DFT results

Experimentally, MnO2 (P42/mnm) has a band gap of 0.26 eV (powder).
Task: estimate the r²SCAN+rVV10 result for beta-manganese(IV) oxide.
Answer: calculated band gap 1.03 eV

Task: estimate the r²SCAN+rVV10 result for Pb3Na2Br8 (space group C2/m).
Answer: shear elastic modulus 6 GPa and Young's modulus (Y) 16 GPa

Q: What does r²SCAN+U give for the (10-14) face of geikielite (magnesium titanium trioxide)?
A: The surface energy per unit area is 1.17 J m⁻².

Task: estimate the a hydrogen-like model (on r²SCAN's band mass) result for an interstitial hydrogen atom (H(i)) in Ag3Ge5P6 (space group I-43m) (remark: a hydrogen-like estimate).
Answer: donor level below the CBM (HSE06) 0.01 eV and distance of the deepest charge transition level from the closer band edge, calculated with HSE06 0.01 eV

Task: estimate the the study of a defect (r²SCAN, against HSE06's band edges) result for an interstitial cobalt atom (Co(i)) in In4GeSe4 (space group Pa-3).
Answer: E_form (mid-gap Fermi level, growth conditions favoring the defect) 1.14 eV and ΔEf of the interstitial (EF at mid-gap, μ of the pure element) 0.94 eV

Q: What does DFT (r2SCAN) give for Y4AgSe3 (space group Cmmm)?
A: The E_form is -1.57 eV atom⁻¹.

Task: estimate the DFT (r2SCAN) result for scandium oxysulphide(0001) (space group P63/mmc).
Answer: surface energy per unit area 0.98 J m⁻²

Q: What does DFT (r2SCAN) give for IrCoV6 (space group Pm-3)?
A: The shear elastic modulus is 122 GPa and the Young's modulus (Y) is 312 GPa.

Task: estimate the DFT (r2SCAN) result for the (10-13) surface of MnPtAl (space group P63/mmc).
Answer: work function φ 4.30 eV

Q: What does r²SCAN+rVV10 give for GeC6As2H18Cl4 (space group P21/c)?
A: The shear elastic modulus is 6 GPa and the Young's modulus (Y) is 16 GPa.

Q: What does DFT (r2SCAN) give for the (110) surface of LaOF (space group F-43m)?
A: The surface energy per unit area is 0.78 J m⁻².

Q: What does DFT (r2SCAN) give for Al8Cr5 (space group R3m)?
A: The compression modulus is 92 GPa.